Calculated properties

Compound; Space group; Case; measured; Functional; Remark; Result
Ru2NiCu; R-3m; -; -; revTPSS; doubtful: it includes the strain energy of another functional's geometry; formation energy 0.2 eV/atom
B4SbP3; P-43m; -; -; HSE06@PBE; -; calculated smallest direct gap 1.593 eV
boron nitride; P-6m2; -; BN (hexagonal (layered), P63/mmc): smallest direct gap 6.42 eV (film, 300 K, photocurrent excitation spectroscopy); optB88-vdW; -; calculated smallest direct gap 4.465 eV
Mn2SeTe; P-6m2; biaxially strained by -1% in the (11-20) plane; -; PBE; -; strain normal to the (11-20) plane 0.885 %